Simulation summary

Task: estimate the PET-OMat-S (machine-learned potential) result for Ru3Ir2Co (space group P-3m1).
Answer: E_form 0.08 eV/atom

Q: What does DFT (PBEsol) give for Ga₂AlBN₄ (space group Pm, no. 6) (biaxially strained by -3% in the (001) plane)?
A: The volume per atom is 9.2 Å³/atom.

Q: What does DFT-LDA give for WNi (space group P4/mmm, no. 123)?
A: The average DOS within approximately ±0.2 eV of the Fermi level is 0.877 states/eV per atom and the Fermi-surface average of vF is 4.393 10⁵ m/s.

Task: estimate the DFT (PBEsol) result for Ag₄FCl₃ (space group P4/mmm, no. 123) (biaxially strained by -0.5% in the (110) plane).
Answer: effective mass of electrons 0.28 m_0

Q: What does DFT (PBE) give for NiZnSSe (space group Cm, no. 8)?
A: The volume per atom is 19.7 Å³/atom.

Q: What does DFT (PBEsol) give for BaSrMn₂O₆ (space group P-6m2, no. 187) (spin-polarized, FM)?
A: The E_form is -2.33 eV/atom.

Q: What does DFT (PBEsol) give for ordered AlP₀.₂₅As₀.₇₅ (space group Pmm2, no. 25) (biaxially strained by -2.4% in the (001) plane)?
A: The effective mass of electrons is 0.30 m_0.

Task: estimate the optB88-vdW result for ZrTaTi2Si4 (space group Cmmm) (-1.5% biaxial strain in the (001) plane).
Answer: average DOS within approximately ±0.2 eV of the Fermi level 0.549 states/eV per atom

Q: What does rigid-ion Morse (force field) give for A-type Sc₂O₃ ([11-20] axis strained uniaxially by +3.6%) (remark: doubtful: it relaxed to a cell whose proportions differ from the given one's by over 8%)?
A: The strain energy is -22.33 meV/atom and the axial stress under uniaxial loading (tensile positive) is -8.429 GPa.

Task: estimate the MS2 result for Cu3Au-type Pt₃Mn.
Answer: volume per atom 14.6 Å³/atom
Experimentally, it has a volume of 14.80 Å³/atom (diffraction).

Task: estimate the PET-OMAD-S (machine-learned potential) result for TaW₃Si₃Ge (space group Pmm2, no. 25) (biaxially strained by -1.6% in the (100) plane).
Answer: volume per atom 14.8 Å³/atom

Q: What does MACE-MPA-0 (machine-learned potential) give for InAlAsSb (space group Pmm2, no. 25)?
A: The E_form is -0.22 eV/atom.

Q: What does DFT (PBE) give for Ti₂CSn MAX phase (remark: doubtful: it includes the strain energy of another functional's geometry)?
A: The E_form is -0.75 eV/atom.

Task: estimate the DFT (PBEsol) result for Al₂PBi (space group P3m1, no. 156).
Answer: crystallographic density Dx 4.756 g/cm^3, average nearest-neighbor distance ⟨dNN⟩ 2.482 Å, unit cell dimension a 4.156 Å, unit cell dimension c 20.59 Å and mean distance d_avg of the 4 nearest atoms from the Bi site 2.667 Å

Task: estimate the DFT (PBEsol) result for CsBaI₃ (space group Pnma, no. 62).
Answer: effective mass of electrons 0.94 m_0

Q: What does DFT (PBEsol) give for CaMoO₃ (space group Cmcm, no. 63) (biaxially strained by -4.5% in the (001) plane)?
A: The volume per atom is 10.3 Å³/atom.
Experiment gives unstrained CaMoO3 (Pnma) a volume of 11.84 Å³/atom (diffraction).